rhombohedral NiLa (R-3m); r2SCAN; near-Fermi-level density of states (DOS, window half-width ≈ 0.2 eV): 1.148 states/eV per atom; mean Fermi velocity ⟨vF⟩: 2.638 10⁵ m/s
rhombohedral Cu3Rh2 (R-3m); PET-MAD-S 1.6 (machine-learned potential); Hill shear modulus: 79.84 GPa; Hill-averaged Young's modulus: 206.2 GPa; second-order elastic constant C11: 301.9 GPa; second-order elastic constant C12: 102.6 GPa; second-order elastic constant C13: 101.5 GPa; second-order elastic constant C33: 272.1 GPa
hexagonal Cu6AuGe (P-6m2); r2SCAN; near-Fermi-level density of states (DOS, window half-width ≈ 0.2 eV): 0.315 states/eV per atom
trigonal Ag2PbSe2 (P-3m1); LDA; mean atomic volume: 23 Å3/atom
Sc3Ag2Zn3 (P-62m); HSE12s; mean atomic volume: 20 Å3/atom
tetragonal Hg2Cd2MgSe5 (I-4m2); LDA; formation energy from the elements: -0.5 eV per atom
rhombohedral strontium hexafluoroplumbate(IV) (SrPbF6) (R-3m); PBEsol; mean atomic volume: 14 Å3/atom [experimental value: SrPbF6 (P42/mmc): volume = 15.20 Å³/atom (diffraction)]
tetragonal RuVNb (I4mm); PBEsol; second-order elastic constant C13: 167.3 GPa; second-order elastic constant C33: 383.4 GPa; second-order elastic constant C44: 84.98 GPa; polycrystalline Poisson's ratio ν (Hill average): 0.340; isotropic aggregate VP: 6.192 km/s; S-wave velocity of the polycrystalline material: 3.046 km/s
monoclinic HgCd2Mg3S6 (C2/m); PBEsol (remark: doubtful: the cell and its end members may not have kept one structure); E_mix (ref. MgHgS2 and MgCdS2, both R-3m): -1.488 meV atom⁻¹
tetragonal Ti4C3 (I4/mmm); HSE06; near-Fermi-level density of states (DOS, window half-width ≈ 0.2 eV): 0.277 states/eV per atom
Bi2Ti4O11 (C2/m), +1% uniaxial strain along [010]; HSE12; computed band gap: 4.0 eV [experimental value: unstrained Bi2Ti4O11 (monoclinic, C2/c): optical gap = 3.24 eV (powder, UV-Vis diffuse reflectance)]
orthorhombic tellurium(IV) oxide (TeO2) (Fdd2), under biaxial strain of +3% in the (001) plane; r2SCAN (remark: doubtful: two programs disagree under PBEsol); lattice parameter a: 8.453 Å
orthorhombic Zn2MgS2Te (Imm2); MVS; average electron effective mass: 0.26 m₀
tetragonal Ga4Ta4Sc3Hf (I4mm); LDA; computed band gap: 0.0 eV
Ca2Cu3 (P-3m1); r2SCAN+SOC; formation energy from the elements: -0.1 eV per atom
SnSiO4 (I-4), +1.5% biaxial strain in the (001) plane; MACE-MPA-0 (machine-learned potential); strain energy per atom: 0.843 meV atom⁻¹; half-trace of the in-plane stress tensor (compression negative): 0.481 GPa
baddeleyite-type titanium(IV) oxide, under biaxial strain of +3% in the (001) plane; PBEsol; perpendicular strain ε⊥ along the (001) normal: -1.466 %
hexagonal Zn3Rh2La (P6/mmm); SevenNet-l3i5 (machine-learned potential); Hill shear modulus: 15.94 GPa; Hill-averaged Young's modulus: 45.75 GPa; second-order elastic constant C11: 115.0 GPa; second-order elastic constant C12: 112.2 GPa; second-order elastic constant C13: 104.4 GPa; second-order elastic constant C33: 216.7 GPa
trigonal AlMo3CN (P-3m1); HISS; near-Fermi-level density of states (DOS, window half-width ≈ 0.4 eV): 0.541 states/eV per atom
tetragonal Mo7Ti (P4/mmm); r2SCAN; lowest zone-center optical phonon frequency (negative if imaginary): 153.9 1/cm
InAl2B2N5 (Imm2); PBEsol; static k value: 14
trigonal Sn3S2Se4 (P3m1), -1% [0001] uniaxial strain; r2SCAN+D3(BJ); lowest zone-center optical phonon frequency (negative if imaginary): 20.88 1/cm
triclinic As3P (P-1); r2SCAN+D3(BJ); lattice parameter a: 5.765 Å; b lattice parameter: 5.815 Å; lattice parameter c: 5.817 Å; ρ: 4.728 g cm⁻³; mean nearest-neighbor separation: 2.349 Å
cubic Cd2Pt (Fm-3m); LDA; formation energy from the elements: -0.1 eV per atom
tetragonal ZnMgGeS4 (I-4); SevenNet-l3i5 (machine-learned potential); formation energy from the elements: -0.8 eV per atom
rhombohedral Ga2PtSr (R-3m); PBEsol; Debye temperature from elastic wave velocities: 231.6 K
MoCr7 (I4/mmm), +2% biaxial strain in the (001) plane; SCAN+rVV10; near-Fermi-level density of states (DOS, window half-width ≈ 0.2 eV): 0.626 states/eV per atom; strain energy per atom: 16.83 meV atom⁻¹; half-trace of the in-plane stress tensor (compression negative): 11.21 GPa
tetragonal SnZn5Si (P4/mmm); HISS; mean atomic volume: 18 Å3/atom
tetragonal Cu2Au3V (P4/mmm); PBEsol (remark: not the ground state; doubtful; without LO-TO splitting); ω_max(Γ): 243 1/cm
orthorhombic lutetium orthoniobate (LuNbO4) (Cmc2_1); LDA; mean atomic volume: 13 Å3/atom
tetragonal Sn2ZnBeAs4 (I-4); r2SCAN; formation energy from the elements: -0.3 eV per atom
orthorhombic Mo2PtNbSe8 (Pmm2); rVV10; compression modulus: 46 GPa